Simulation summary

HSE06@PBE gives the (100) surface of HfZrO4 in Pmmn (7.1 Å film) an ionisation energy of 6.9 eV.
HSE06@PBE predicts that the (111) surface of cubic diamond (C) (18.6-Å-thick slab passivated with hydrogen) has an ionisation energy of 4.0 eV.
PBEsol+D3(BJ) predicts that Sn substituting for B in a sheet of BN (under +1.6% of biaxial strain in its plane, 1 in 16) (remark: doubtful) has an ionisation energy of 5.3 eV.
optB88-vdW predicts that the (001) surface of InScO3 in No. 12 (slab thickness = 19.7 Å) has an ionisation energy of 6.8 eV.
HSE06 gives the (100) surface of PbGeSSe in No. 31 (slab thickness = 10.2 Å) an ionisation energy of 4.6 eV.
PBE+D3(BJ) gives a two-dimensional structure of ε-GaSe (1-layer slab) an ionisation energy of 5.8 eV. In the lab, GaSe (P-6m2) shows an ionisation energy of 5.4 eV (ultraviolet photoemission in ultrahigh vacuum).
r2SCAN predicts that the (110) surface of ordered PbS0.5Se0.5 in No. 123 (slab thickness = 9.0 Å) has an ionisation energy of 4.5 eV.
PBEsol+D3(BJ) gives the (11-20) surface of ordered ZnSe0.5Te0.5 in No. 156 (slab thickness = 4.2 Å) an ionisation energy of 5.8 eV.